CuPt-ordered GaInSb₂ (+0.75% biaxial strain in the (0001) plane) was studied in DFT-r2SCAN (remark: without LO-TO splitting), where its highest Γ-point phonon frequency equals 205 cm⁻¹.

Mo₃Hf₃CN₅ in P3m1 was studied in MACE-MPA-0 (machine-learned potential) (remark: without LO-TO splitting), where its highest Γ-point phonon frequency equals 529 cm⁻¹.

In the lab, Si0.75Ge0.25 (diamond-type random alloy, Fd-3m) shows a highest zone-centre phonon of 502 cm⁻¹ (film, 300 K, Raman scattering). Within SevenNet-0 (machine-learned potential), GeSi3 in P2/m (-0.8% biaxial strain in the (100) plane) (remark: without LO-TO splitting) is found to have a highest Γ-point phonon frequency of 401 cm⁻¹.

Al₂Co₄NbTi in Pmm2 was studied in PET-OMat-S (machine-learned potential) (remark: without LO-TO splitting), where its highest Γ-point phonon frequency equals 404 cm⁻¹.